Calculated properties

ZrRu₂Ge (zirconium ruthenium germanide) (space group No. 123) was studied in PBEsol, where its elastic constant C44 equals 91.91 GPa, its Poisson's ratio (Hill average) equals 0.325, its longitudinal speed of sound in a polycrystal equals 5.797 km/s, its transverse speed of sound in a polycrystal equals 2.955 km/s and its elastic Debye temperature equals 399.9 K.
YSc2Al3N6 (space group P3m1) was studied in PET-OMAD-S (machine-learned potential) (remark: without LO-TO splitting), where its top optical phonon equals 712 cm⁻¹.
Nb₁₀CrRe intermetallic (space group No. 139) was studied in TM, where its density of states within about 0.4 eV of the Fermi level equals 1.123 states/eV per atom.
cadmium metatantalate (space group No. 44) was studied in r2SCAN, where its energy of formation equals -2.70 eV per atom.
3R-niobium disulfide was studied in PBEsol+DMFT, where its largest lasting moment of a d shell in the paramagnet equals 0.248 μB, its largest instantaneous moment of a d shell equals 1.689 μB and its mass enhancement of the quasiparticles equals 1.179.
Within r2SCAN+D3(BJ)-ATM, BiInSe3 (space group P21/m) is found to have a computed band gap of 1.05 eV. In the lab, BiInSe3 (alloy, R-3m) shows a band gap of 0.85 eV (film, optical).
BP (space group P-6m2) (-1% uniaxial strain along [1-100]) was studied in LDA, where its computed smallest direct gap equals 0.661 eV. When BP (F-43m) is measured, the smallest direct gap is 4.25 eV (film, photo- and electroreflectance).
Within PET-OMat-S (machine-learned potential), NiCo₂Pd intermetallic (space group No. 99) is found to have a lowest optical phonon at the zone centre (negative if imaginary) of 119.2 cm⁻¹.
Within MACE-MPA-0 (machine-learned potential), B2 PdAl (space group No. 221) (+2.25% shear, axes [110] and [001]) (remark: without LO-TO splitting) is found to have a top optical phonon of 226 cm⁻¹.
Within LDA, Mg₂Hg₂Se₃Te (space group No. 160) (+1% equibiaxial strain in (11-20)) is found to have a computed band gap of 0.00 eV.
Within EAM (force field), PtAu intermetallic (space group No. 194) is found to have a volume of 16.0 Å³ per atom.
InAl₂N₃ (indium aluminum nitride) (space group No. 156) (+0.75% equibiaxial strain in (10-10)) was studied in r2SCAN, where its energy relative to the unstrained cell equals 1.524 meV/atom and its mean in-plane stress, positive in tension equals 2.684 GPa.